{"formula": "NiB", "sg": "Cmcm, #63", "xc": "PBE0", "volume [Å³ per atom]": 8, "experiment": "volume = 8.02 Å³/atom (diffraction)"}
{"formula": "Ba3Bi2TeO9", "sg": "P-3c1, #165", "case": "r2SCAN-optimized structure", "xc": "B3LYP", "theoretical band gap [eV]": 3.6}
{"formula": "alpha-Sn", "xc": "PET-MAD, harmonic, on a structure that the potential relaxed and DFT didn't", "TO phonon at Γ [cm⁻¹]": 180, "LO phonon at Γ [cm⁻¹]": 180, "experiment": "zone-centre TO phonon = 6 THz, or 200.1 cm⁻¹ (α (diamond)), zone-centre LO phonon = 6 THz (α (diamond type))"}
{"formula": "double perovskite Ba2EuSbO6", "xc": "revPBE+D3", "energy of formation [eV per atom]": -2.5}
{"formula": "cubic SiAs2", "xc": "HSE06+D3", "theoretical band gap [eV]": 0.0}
{"formula": "kagome-staircase Ni3V2O8", "xc": "vdW-DF2", "spin moment of Ni [μB]": 1.51, "experiment": "ordered moment = 2.4 μB (single crystal, for Ni, 0.1 K, single-crystal neutron diffraction)"}
{"formula": "La3CuGeSe7", "sg": "P6_3, #173", "xc": "r2SCAN", "energy of formation [eV per atom]": -1.6}
{"formula": "Ba2Cu3O4Cl2", "sg": "I4/mmm, #139", "xc": "SCAN", "energy of formation [eV per atom]": -1.8}
{"formula": "xenotime YbPO4", "xc": "r²SCAN+rVV10", "remark": "the highest polar mode's", "TO phonon at Γ [cm⁻¹]": 1063}
{"formula": "tetragonal CsPb2Br5", "xc": "AM05", "elastic constant C33 [GPa]": 11.7, "elastic constant C44 [GPa]": 5.7, "elastic constant C66 [GPa]": 14.0}
{"formula": "tetragonal LaC2", "sg": "I4/mmm, #139", "xc": "r2SCAN", "energy of formation [eV per atom]": -0.3, "experiment": "formation enthalpy = -17 kcal/mol, or -0.246 eV/atom (298 K)"}
{"formula": "DyAs", "sg": "Fm-3m", "xc": "B3LYP", "energy of formation [eV per atom]": -1.8, "experiment": "formation enthalpy = -78.1 kcal/mol (NaCl structure)"}